First-principles data

1. Hf₂Mo₂C₃ (space group R3m): MACE-MPA-0 (machine-learned potential) formation enthalpy -0.45 eV/atom
2. Ir3Fe3Cu2 (space group Cmmm): LDA density of electronic states g(E) within roughly 0.2 eV on either side of the Fermi level 0.976 states/eV per atom, spin polarization P close to the Fermi level 5.35 %, maximum atom-resolved spin moment 2.540 μ_B
3. ZrCaN₂ (space group I4̄2d): r2SCANh calculated lowest direct band-gap energy E_dir 3.692 eV
4. Mo₅Ta₂Ti (space group I4/mmm), +0.8% uniaxial strain parallel to [110]: PBEsol density of electronic states g(E) within roughly 0.2 eV on either side of the Fermi level 0.746 states/eV per atom, strain energy per atom 0.483 meV/atom, axial stress under uniaxial loading (tensile positive) 1.514 GPa
5. MoBe₃N₃ (space group Cmcm): PBEsol+DMFT highest long-lived on-site d-electron moment in the paramagnetic (PM) phase 0.205 μ_B, highest instantaneous on-site magnetic moment of the d electrons 1.706 μ_B, quasi-particle mass in units of the bare band mass 1.141
6. Li4Ag (space group I4/m), on the lattice of Au4Ag: r2SCAN avg. NN distance rNN 2.847 Å, mean Li-site bond distance (CN = 12) 2.922 Å
7. AlAg₂Ti (space group P4/mmm): HSE06 bulk modulus 105 GPa
8. GaSnBi (space group I4mm): PET-OMAD-S (machine-learned potential) atomic volume 25.0 Å³ per atom
9. C₁₀H₆Te₂ (space group P1̄): r2SCAN+D3(BJ) electron effective mass 1.69 mₑ
10. ZnHgSSe (space group R3m), -3% (0001) biaxial strain: PBEsol min. optical phonon freq. at Γ (imag. as negative) 31.40 1/cm
11. TiSn (space group I4/mmm): OFR2 density of electronic states g(E) within roughly 0.2 eV on either side of the Fermi level 0.940 states/eV per atom, mean magnitude of the group velocity on the Fermi surface 3.280 10⁵ m/s
12. Pt₃Sc₂Ca (space group P4/mmm): r2SCAN lattice parameter a 3.322 Å, lattice parameter c 10.29 Å, ρ 10.46 g cm⁻³, avg. NN distance rNN 2.837 Å, min. Pt–1NN distance 2.758 Å, first-shell Pt bond distance (max.) 3.322 Å
13. FeMn₂Ge₃ (space group Cmmm): PBEsol G_VRH 92.45 GPa, polycrystalline Young's modulus (Hill) 231.7 GPa, Hill-averaged Poisson ratio 0.253, polycrystalline P-wave velocity 6.128 km s⁻¹, polycrystalline transverse sound velocity 3.524 km s⁻¹, θD^el 480.5 K
14. Xe (space group Fm3̄m): PBEsol+D3(BJ)-ATM+SOC atomic volume 54.8 Å³ per atom
15. Cu₂GeO₃ (space group Imm2): r2SCAN density of electronic states g(E) within roughly 0.2 eV on either side of the Fermi level 0.097 states/eV per atom
16. MnRu2Sb (space group Fm-3m): r2SCAN density of electronic states g(E) within roughly 0.2 eV on either side of the Fermi level 0.597 states/eV per atom, mean magnitude of the group velocity on the Fermi surface 3.327 10⁵ m/s, spin polarization P close to the Fermi level 88.72 %, maximum atom-resolved spin moment 3.834 μ_B, orbital contribution to the magnetic moment of the most magnetic element 0.024 μ_B; vs observed: ordered moment = 4.4 μB (for Mn, neutron diffraction)